How well do first-principles methods describe LiZnPS4 (I-4)?

Lattice constant a: calculated: r²SCAN 5.76 Å; GGA-PBEsol 5.723 Å; GGA-PBE 5.817 Å | experiment: 5.738 Å (diffraction)
Band gap: calculated: r²SCAN 3.08 eV; r2SCANh 3.79 eV; EV93 3.15 eV; TASK 3.74 eV; optB86b-vdW 2.57 eV; GGA-PBE 2.68 eV; GGA-PBEsol 2.60 eV; GW (G0W0@r2SCAN) 4.63 eV; HSE06 3.80 eV; DD-RSH-CAM with spin-orbit coupling 4.62 eV; rSCAN 3.04 eV; mBJ 3.61 eV; LDA 2.49 eV; PBE0 4.58 eV | experiment: 3.38 eV (optical gap, at an unstated temperature)
Volume: calculated: rSCAN 21.26 Å³/atom; LDA 19.84 Å³/atom; PET-MAD-S 1.6 (machine-learned potential) 21.42 Å³/atom; r2SCAN+rVV10 20.88 Å³/atom; PET-OMat-S (machine-learned potential) 21.98 Å³/atom; PET-OMat-S+D3(BJ) (machine-learned potential) 20.51 Å³/atom; GGA-PBE 21.97 Å³/atom; AFQMC on the volume (with the RPA's size correction) 20.98 Å³/atom; SevenNet-l3i5 (machine-learned potential) 21.97 Å³/atom; optB86b-vdW 20.98 Å³/atom; r2SCANh 21.32 Å³/atom; r²SCAN 21.35 Å³/atom; PET-MAD-S 1.6+D3(BJ) (machine-learned potential) 20.78 Å³/atom; GGA-PBEsol 20.8 Å³/atom | experiment: 20.96 Å³/atom (diffraction)
Lattice constant c: calculated: r²SCAN 8.971 Å; GGA-PBE 9.089 Å; GGA-PBEsol 8.881 Å | experiment: 8.914 Å (diffraction)